rVV10 run on SnTiS2Te2 (P3m1) finished: bulk modulus = 34 GPa
HSE06 run on Mn-Ni-Zn compound MnNi2Zn4 (R-3m) (remark: doubtful) finished: volume = 13.4 Å³ per atom
HSE06 run on CuAuIn (Imma) finished: calculated band gap = 0.00 eV
revTPSS run on MgHN (Ama2) finished: volume = 9.7 Å³ per atom; vs experimental value: MgHN (P6/m): volume = 11.87 Å³/atom (300 K, diffraction)
r2SCAN run on Hg3Te2I2 (I213) (remark: without LO-TO splitting) finished: highest zone-center phonon = 175 cm⁻¹
PBEsol run on Mn-Cu-Ga compound MnCu2Ga (P4/mmm) (remark: not the ground state) finished: magnetic moment = 0.59 μB per atom
HSE12 run on Pt-Rh-Al compound Pt2RhAl (P4/mmm) finished: lowest optical phonon at the zone centre (negative if imaginary) = 99.62 cm⁻¹
G0W0+BSE run on Na2SiSeO6 (R3), +1.5% biaxial strain parallel to (11-20) finished: binding energy of the lowest direct exciton = 1.535 eV, energy of the lowest bright exciton = 5.139 eV, refractive index at 589 nm with excitons = 1.804
r2SCAN run on Ge4SSeTe2 (R3m) finished: hole mass (harmonic mean over directions) = 0.348 m_e
evGW0@r2SCAN run on Rb2H2S (C2/c), fixed K2H2S cell finished: calculated band gap = 5.80 eV
vdW-DF-C09 run on GaIn2Sb2As (P3m1) finished: volume = 31.1 Å³ per atom
HISS run on copper cobalt germanide Cu3Co4Ge2 (P-3m1) (remark: doubtful) finished: volume = 13.0 Å³ per atom